Experimentally, unstrained RbAgO (I4/mmm) has a volume of 23.74 Å³/atom (diffraction). We ran DFT-PBEsol on RbAgO in I4/mmm (-0.5% biaxial strain in the (100) plane) and found that its volume is 23.7 Å³ per atom.